Ce2Rh3Si5 (Ibam): calculated and measured properties

### Debye temperature
| source | value | notes |
|---|---|---|
| DFT-r2SCAN | 406 K | calculated |
| expt. | 375 K | orthorhombic U2Co3Si5-type, calorimetric, low-temperature heat capacity |

### Band gap
| source | value | notes |
|---|---|---|
| DFT-r2SCAN | 0.00 eV | calculated |
| DFT-PBE | 0.00 eV | calculated |
| expt. | 0 eV | a metal, no gap |